Ta<sub>5</sub>HfC<sub>6</sub> (P-3m1), neutral Hf-site vacancy (VHf), supercell size: 48 atoms, reference: pure elements / PET-MAD-S 1.6 (machine-learned potential) / ΔE<sub>f</sub>: 6.19 eV
Sn<sub>4</sub>TaSe<sub>10</sub> (P-3m1), substitutional Bi impurity at the Sn site (BiSn) (site 2 of 2), 1 of 12 replaced / r2SCAN+SOC / density of states N(E) averaged over approximately E<sub>F</sub> ± 0.4 eV: 0.218 states/eV per atom
Y<sub>2</sub>MgN (P6<sub>3</sub>/mmc), neutral Y on the Mg site (YMg), supercell size: 32 atoms, reference: pure elements / DFT-r2SCAN / ΔE<sub>f</sub>: -0.07 eV
TaHfC<sub>2</sub> (R-3m), substitutional W impurity at the Ta site (WTa), 1 of 7 replaced / DFT-r2SCAN / cell parameter a: 3.201 Å / unit cell dimension c: 15.75 Å / average bond length at the dopant site (6 nearest neighbors): 2.234 Å / change in cell volume per atom: -0.584 %
Pb2Cd2S3Te (P1) / DFT-r2SCAN / cell parameter a: 4.111 Å / unit-cell edge length b: 7.109 Å / unit cell dimension c: 7.432 Å
ordered GaP<sub>0.25</sub>As<sub>0.75</sub> (P3m1), neutral P on the As site (PAs) (site 2 of 6), supercell size: 48 atoms, reference: pure elements / r2SCAN+D3(BJ)-ATM (remark: doubtful: it includes the strain energy of another functional's geometry) / ΔE<sub>f</sub>: -0.11 eV
PtMnSe<sub>3</sub>S (Pm) / MACE-MPA-0 (machine-learned potential) (remark: doubtful: it includes the strain energy of another functional's geometry) / enthalpy of formation: -0.41 eV/atom
orthorhombic MgGeN<sub>2</sub> (Pna2<sub>1</sub>), substitutional Ga impurity at the Ge site (GaGe), 1 of 8 replaced / rev-vdW-DF2 (remark: doubtful: the moment doesn't fit the electron count, so bands are partly filled on this k-mesh) / computed largest gap near E<sub>F</sub>: 2.697 eV / computed energy gap between occupied and unoccupied states: 0.000 eV; vs expt.: MgGeN2 (Pna21): band gap = 4.28 eV (film, optical transmittance)